- ScGa$_{15}$Al$_{16}$As$_{32}$ [No. 121]: r2SCANh volume 23 Å³ per atom
- L21 Fe$_2$TiGa: r2SCAN volume 13 Å³ per atom [experiment: volume 12.54 Å³/atom (diffraction)]